- rhombohedral Cd3HgS3Se (No. 160): PBEsol average volume per atom 26 Å³ per atom
- tetragonal Co-In compound CoIn2 (No. 140): r²SCAN (remark: doubtful) average volume per atom 19 Å³ per atom [measured: CoIn2 (Fddd): volume 18.46 Å³/atom (diffraction)]